Calculations on AgGaSTe [I2_12_12_1] with DFT (PBEsol) (remark: without LO-TO splitting) yield a highest optical phonon frequency at Γ of 314 1/cm.
Calculations on Pt2SSe [P-4m2] (-3% uniaxial strain along [110]) with PET-OMAD-S (machine-learned potential) (remark: without LO-TO splitting) yield a highest optical phonon frequency at Γ of 419 1/cm.
With MACE-MPA-0 (machine-learned potential), we obtain for CaAcGaO4 [I4mm] (remark: without LO-TO splitting) a highest optical phonon frequency at Γ of 609 1/cm.
With B3LYP, we obtain for Sr2Sc3InO8 [Cm] (ε_biax = +2.25% in the (100) plane) (remark: without LO-TO splitting) a highest optical phonon frequency at Γ of 618 1/cm.
With DFT (PBEsol), we obtain for K2Li2PtO4 [C2/m] (uniaxial strain ∥ [001]: +0.5%) (remark: without LO-TO splitting) a highest optical phonon frequency at Γ of 701 1/cm.
With MACE-MPA-0+D3(BJ) (machine-learned potential), we obtain for RbIrS2 [R-3m] (remark: without LO-TO splitting) a highest optical phonon frequency at Γ of 341 1/cm.
With r2SCAN meta-GGA, we obtain for Cu2In [Cmcm] (+1% biaxial strain in the (001) plane) (remark: without LO-TO splitting) a highest optical phonon frequency at Γ of 221 1/cm.
With HISS, we obtain for WRu3Al2 [P4/mmm] (ε_biax = +2% in the (100) plane) (remark: without LO-TO splitting) a highest optical phonon frequency at Γ of 381 1/cm.
Calculations on B1 indium phosphide (ε = -2.25% along [111], all other strain components zero) with PET-OMat-S (machine-learned potential) (remark: without LO-TO splitting) yield a highest optical phonon frequency at Γ of 150 1/cm. In experiments on unstrained InP (zinc blende (B3), F-43m), the highest zone-centre phonon is 306.9 cm⁻¹ (confocal micro-Raman).
Calculations on TeAsBr [P6_3mc] with r2SCAN+D3(BJ) (remark: without LO-TO splitting) yield a highest optical phonon frequency at Γ of 243 1/cm.
Calculations on IrCu2 [C2/m] with r2SCAN meta-GGA (remark: without LO-TO splitting) yield a highest optical phonon frequency at Γ of 246 1/cm.
With PET-OMAD-S (machine-learned potential), we obtain for BaPtInSn2 [Imm2] (+0.8% biaxial strain in the (001) plane) (remark: without LO-TO splitting) a highest optical phonon frequency at Γ of 173 1/cm.
Calculations on tetragonal SrCuO2 (+4.5% [110]/[001] shear strain) with r2SCAN meta-GGA (remark: without LO-TO splitting) yield a highest optical phonon frequency at Γ of 515 1/cm. In the lab, unstrained SrCuO2 (Cmcm) shows a highest zone-centre phonon of 580 cm⁻¹ (single crystal, polarized far-infrared reflectivity fit).
Calculations on MAX-phase V2GaC (ε_biax = +1.5% in the (0001) plane) with r2SCAN meta-GGA (remark: without LO-TO splitting) yield a highest optical phonon frequency at Γ of 683 1/cm.
With PET-MAD-S 1.6 (machine-learned potential), we obtain for In3AlPSb3 [Amm2] (remark: without LO-TO splitting) a highest optical phonon frequency at Γ of 318 1/cm.
Calculations on Al4Si [I4/m] with MACE-MPA-0 (machine-learned potential) (remark: without LO-TO splitting) yield a highest optical phonon frequency at Γ of 260 1/cm.